DFT results

As3SbSe3Te3, sheet by DFT (r2SCAN) → hole effective mass (harmonic mean over directions) 0.319 m_0
wurtzite GaP (space group P63mc), (11-20) surface, 5.8 Å film by MS2 → valence band maximum below the vacuum level 5.9 eV; vs measured: GaP (F-43m): ionisation energy = 5.86 eV
In2Ga2SSe3 (space group P3m1), Co_In (next to 1 Ga and 3 Se), substitution level 1/8 by PBE+D3(BJ) → total spin magnetic moment of the cell 2 μ_B, highest spin magnetic moment among all atomic sites 1.698 μ_B
TaZnB4 (space group Pmmm), Cd_Zn, substitution level 1/4 by DFT (PBE) → unit cell dimension a 3.080 Å, lattice constant b 3.408 Å, lattice constant c 5.359 Å, average nearest-neighbor distance at the 12-coordinate dopant site 2.513 Å, relative change in mean atomic volume 2.495 %
SrCaPbTiO6 (space group I-4) by MACE-MPA-0 (machine-learned potential) (remark: doubtful: the cell and its end members may not have kept one structure) → Sr2PbTiO6–Ca2PbTiO6 mixing energy (I4/m endmembers as reference) -1.848 meV atom⁻¹
TiTaN (space group Cmmm) by PET-OMat-S (machine-learned potential) → average volume per atom 13 Å³/atom
SbSI (space group P21/m) by DFT (PBEsol) → average nearest-neighbor distance around S (CN = 3) 2.624 Å
BAlN2 (space group Pmn21), (100)-oriented surface, thickness t = 4.2 Å by DFT (PBE) (remark: doubtful: it includes the strain energy of another functional's geometry) → surface energy per unit area 1.3 J m-2
PdAuSn8 (space group C222) by PET-OMat-S (machine-learned potential) → average volume per atom 26 Å³/atom
ilmenite (TiFeO3) by DFT (PBEsol) → unit cell dimension a 5.020 Å, lattice constant c 13.86 Å; vs measured: a = 5.082, c = 14.027 Å (ilmenite)
In4Te2SeS (space group P3m1), P_Se, substitution level 1/4 by PBE+D3(BJ) (remark: doubtful: the moment doesn't fit the electron count, so bands are partly filled on this k-mesh) → total spin magnetic moment of the cell 0.555 μ_B, highest spin magnetic moment among all atomic sites 0.040 μ_B
zinc-blende GaSb, (110)-oriented surface, thickness t = 4.3 Å by DFT-LDA → valence band maximum below the vacuum level 5.0 eV; vs measured: ionisation energy = 4.79 eV (single crystal, (110) face, 1x1 surface)
WC-type NbN by optB88-vdW → N(E) within ~0.4 eV of E_F 0.132 states/eV per atom
orthorhombic perovskite BaZrS3, neutral V_Ba, 40 atoms per supercell by DFT (PBEsol) → computed widest gap in the density of states around E_F 0.729 eV, computed HOMO-LUMO energy gap ΔE_HL 0.000 eV; vs measured: undoped BaZrS3 (orthorhombic perovskite, Pnma): band gap = 1.96 eV (single crystal, 80 K, photoluminescence)
CoAuC2Se2 (space group Pc), (010)-oriented surface, thickness t = 11.3 Å by r2SCAN+rVV10 → work function Φ 5.1 eV
wurtzite InN (space group P63mc), (11-20)-oriented surface, thickness t = 3.6 Å by HSEsol → computed E_gap 2.0 eV; vs measured: bulk InN (P63mc): band gap = 0.7 eV (photoluminescence)